Computed values

Sn2Zn2Rb3Cs (space group Pm, no. 6) was studied in r²SCAN, where its formation energy equals -0.24 eV per atom. CuMg2Sr (space group Cmcm, no. 63) was studied in PET-OMat-S (machine-learned potential), where its formation energy equals -0.11 eV per atom. Sn2Se3Te (space group R3m) was studied in r2SCAN+rVV10, where its formation energy equals -0.13 eV per atom. Within PBEsol, Sc5C (space group R-3m, no. 166) is found to have a formation energy of -0.21 eV per atom. Within r2SCAN+D3(BJ), W3NbS4Te4 (space group Pm, no. 6) is found to have a formation energy of -0.57 eV per atom. Within SCAN+rVV10, Fe4TiMg (space group F-43m, no. 216) (remark: doubtful: it includes the strain energy of another functional's geometry) is found to have a formation energy of -0.10 eV per atom. Within vdW-DF-cx, GaAl3Ru4Fe4Nb4 (space group P-43m, no. 215) (remark: doubtful: it includes the strain energy of another functional's geometry) is found to have a formation energy of -0.46 eV per atom. CuLaN3 (space group R-3m, no. 166) was studied in MACE-MPA-0 (machine-learned potential), where its formation energy equals 0.35 eV per atom. CuC2N3 (copper(I) dicyanamide) (space group Pnma, no. 62) was studied in GAM (remark: doubtful: it includes the strain energy of another functional's geometry), where its formation energy equals 0.29 eV per atom. Within MACE-MPA-0 (machine-learned potential), Mn2VTiS8 (space group P-1, no. 2) (P-1 order with 33% unlike pairs) (remark: doubtful: it includes the strain energy of another functional's geometry) is found to have a formation energy of -0.79 eV per atom. Within rev-vdW-DF2, ZnAl2Se4 (zinc aluminum selenide) (space group R-3m, no. 166) is found to have a formation energy of -0.75 eV per atom. Within PBEsol, CoRh2Se6 (space group C2/m, no. 12) is found to have a formation energy of -0.44 eV per atom. RuNb5 (space group Cmmm, no. 65) was studied in r²SCAN, where its formation energy equals -0.18 eV per atom. Within rSCAN, Zn12TaHfY2 (space group P-6m2, no. 187) (remark: doubtful: it includes the strain energy of another functional's geometry) is found to have a formation energy of -0.20 eV per atom. GaIn3BN5 (space group R3m, no. 160) was studied in PET-OMat-S (machine-learned potential), where its formation energy equals 0.07 eV per atom. Pb3Cd2S3Se2 (space group Imm2, no. 44) was studied in SCAN (remark: doubtful: it includes the strain energy of another functional's geometry), where its formation energy equals -0.49 eV per atom. Ga2InN2Sb (space group P3m1, no. 156) was studied in rev-vdW-DF2, where its formation energy equals 0.02 eV per atom. GaV2Ge (space group P63/mmc, no. 194) was studied in r2SCAN+SOC, where its formation energy equals 0.08 eV per atom. Within rVV10, FePt5Zn4 (space group P4/mmm) is found to have a formation energy of -0.45 eV per atom. VSnNb2S8 (space group Pmm2, no. 25) was studied in LDA (remark: doubtful: it includes the strain energy of another functional's geometry), where its formation energy equals -0.83 eV per atom. Within LDA, PdKCsSe2 (space group Imm2, no. 44) (remark: doubtful: it includes the strain energy of another functional's geometry) is found to have a formation energy of -0.90 eV per atom. Within SCAN+rVV10, CuHgF5 (space group C2/m) (remark: doubtful: it includes the strain energy of another functional's geometry) is found to have a formation energy of -1.61 eV per atom. Within optB88-vdW, In4BP5 (space group R3m) (remark: doubtful: it includes the strain energy of another functional's geometry) is found to have a formation energy of 0.00 eV per atom. Within PBEsol, ZrSc8N6 (space group R-3, no. 148) is found to have a formation energy of -1.70 eV per atom. PbMgSe2 (space group P4/mmm, no. 123) was studied in HSE06 (remark: doubtful: it includes the strain energy of another functional's geometry), where its formation energy equals -0.87 eV per atom. Ti3ZrBi2P2 (space group P3m1) was studied in PBEsol, where its formation energy equals -0.90 eV per atom. Within HSE06, Mg2SrSb2O8 (space group R-3, no. 148) is found to have a formation energy of -2.01 eV per atom. Within PBEsol, NbRb2Br2I4 (space group C2/m, no. 12) is found to have a formation energy of -1.23 eV per atom. Ti2SiMoC4 (space group P3m1, no. 156) was studied in MACE-MPA-0 (machine-learned potential), where its formation energy equals 0.00 eV per atom. Within HSE06, LaSb (lanthanum antimonide) (space group P4/mmm, no. 123) (remark: doubtful: it includes the strain energy of another functional's geometry) is found to have a formation energy of -1.18 eV per atom. When LaSb (Fm-3m) is measured, the formation enthalpy is -261.1 kJ/mol (300 K, direct-reaction isoperibol calorimetry). InAl5Rh2Y6Ge4 (space group Amm2, no. 38) was studied in r2SCAN+D3(BJ), where its formation energy equals -0.97 eV per atom. Within MACE-MPA-0 (machine-learned potential), BiInAu2Pt (space group P3m1, no. 156) is found to have a formation energy of -0.02 eV per atom.